Calculated properties

## AlSb (aluminium antimonide) (space group F4̄3m)
TPSS results
ν_H: 0.260
calculated Vickers hardness (empirical relation): 4.462 GPa
longitudinal sound speed in the polycrystalline material: 4.698 km/s
polycrystalline shear wave velocity: 2.675 km/s
θ_D from the mean sound velocity: 285.2 K
measured: Poisson's ratio 0.33 (zincblende), Knoop hardness 4 GPa, longitudinal speed of sound 4.85 km/s (298 K), transverse speed of sound 2.84 km/s, Debye temperature 292 K (referred to 0 K)